- Cs2CaH2Cl2 (P4/mmm, #123): PBE+D3(BJ) atomic volume 30.5 Å3/atom
- wurtzite GaAs (P63mc, #186): r²SCAN atomic volume 22.7 Å3/atom; vs experimental value: GaAs (F-43m): volume 22.59 Å³/atom (diffraction)